First-principles data

Measurements on Ag4Ge2HgS7 (Cc) find a volume of 22.32 Å³/atom (diffraction).
Q: What does r2SCAN give for Ag$_4$Ge$_2$HgS$_7$ (Cc, #9)?
A: The volume is 22.7 Å³/atom.

Q: What does r²SCAN+U give for MnO$_8$P$_2$Sr (C2/m, #12)?
A: The volume is 12.2 Å³/atom.

Task: estimate the r2SCAN result for Be2TeSe (P-4m2).
Answer: volume 19.9 Å³/atom

Q: What does r2SCAN give for C$_4$FeY$_2$ (Ibam, #72)?
A: The volume is 12.9 Å³/atom.

Q: What does r2SCAN give for Cr$_4$CuMnSe$_8$ (F$\bar{4}$3m, #216)?
A: The volume is 20.8 Å³/atom.

Task: estimate the r2SCAN result for BiMg$_2$O$_6$V (Cmcm, #63).
Answer: volume 13.3 Å³/atom

As measured, BaTi2O5 (C2/m) has a volume of 12.68 Å³/atom (diffraction).
Q: What does r2SCAN give for BT2 (C2/m, #12)?
A: The volume is 12.7 Å³/atom.

Q: What does r2SCAN give for AsCa$_2$O$_7$V (Cm, #8)?
A: The volume is 14.6 Å³/atom.

Task: estimate the r²SCAN+U result for CoLa$_2$NiO$_6$ (R$\bar{3}$, #148).
Answer: volume 11.4 Å³/atom

When Ba4Bi3 (I-43d) is measured, the volume is 41.94 Å³/atom (diffraction).
Q: What does r²SCAN+rVV10 give for Ba4Bi3 (I-43d)?
A: The volume is 42.5 Å³/atom.

Q: What does r2SCAN give for AsCuLi$_2$ (P6$_3$/mmc, #194)?
A: The volume is 14.8 Å³/atom.

Measurements on Au2P3 (C2/m) find a volume of 18.77 Å³/atom (diffraction).
Task: estimate the r2SCAN result for Au$_2$P$_3$ (C2/m, #12).
Answer: volume 19.2 Å³/atom

Measurements on Zn3P2 (P42/nmc) find a volume of 18.59 Å³/atom (diffraction).
Task: estimate the r2SCAN result for alpha-Zn3P2 (P42/nmc).
Answer: volume 18.3 Å³/atom

Task: estimate the r2SCAN result for Zr6O11 (Pmm2).
Answer: volume 11.9 Å³/atom

Q: What does r2SCAN give for Ag2TiF6 (P42/mnm)?
A: The volume is 15.4 Å³/atom.

Task: estimate the r²SCAN+rVV10 result for AlSiS (R-3m).
Answer: volume 21.4 Å³/atom

Task: estimate the r²SCAN+rVV10 result for CdMg$_4$Te$_5$ (P3m1, #156).
Answer: volume 33.7 Å³/atom

Task: estimate the r2SCAN result for KMn(SeO4)2 (P-1).
Answer: volume 14.8 Å³/atom

Task: estimate the r2SCAN result for spinel magnesium scandium selenide.
Answer: volume 24.9 Å³/atom

Q: What does r²SCAN+rVV10 give for Sb3TeS6 (P21/m)?
A: The volume is 26.6 Å³/atom.

Experiment gives ErAs (Fm-3m) a volume of 23.54 Å³/atom (diffraction).
Q: What does r2SCAN give for erbium monoarsenide (Fm$\bar{3}$m, #225)?
A: The volume is 23.7 Å³/atom.

Experimentally, CeB2O4Cl (P-1) has a volume of 13.26 Å³/atom (diffraction).
Q: What does r²SCAN+U give for CeB2O4Cl (P-1)?
A: The volume is 13.4 Å³/atom.

Task: estimate the r2SCAN result for AlBaHSi (P3m1, #156).
Answer: volume 21.2 Å³/atom

Q: What does r²SCAN+rVV10 give for chalcopyrite lithium gallium ditelluride?
A: The volume is 29.5 Å³/atom.

Task: estimate the r2SCAN result for Lu$_{11}$O$_{24}$Y$_5$ (C2, #5).
Answer: volume 14.2 Å³/atom

Task: estimate the r²SCAN+rVV10 result for RbFe2Se3 (Cmcm).
Answer: volume 25.9 Å³/atom

Q: What does r²SCAN+rVV10 give for CrS$_4$Se$_2$W$_2$ (R3m, #160)?
A: The volume is 18.7 Å³/atom.

Task: estimate the r²SCAN+rVV10 result for HgCdS2 (R3m).
Answer: volume 25.3 Å³/atom

Measurements on Li2BeSiO4 (Pc) find a volume of 8.88 Å³/atom (diffraction).
Q: What does r2SCAN give for liberite (lithium beryllium silicate)?
A: The volume is 8.8 Å³/atom.

Experiment gives Ba2MoNdO6 (P-1) a volume of 15.36 Å³/atom (diffraction).
Task: estimate the r²SCAN+U result for Ba$_2$MoNdO$_6$ (P$\bar{1}$, #2).
Answer: volume 15.7 Å³/atom

Measurements on Na2O (Fm-3m) find a volume of 14.25 Å³/atom (diffraction).
Q: What does r2SCAN give for Na2O (Fm-3m)?
A: The volume is 13.8 Å³/atom.

Q: What does r2SCAN give for Ba$_3$O$_9$Rh$_2$Zr (P6$_3$/mmc, #194)?
A: The volume is 14.0 Å³/atom.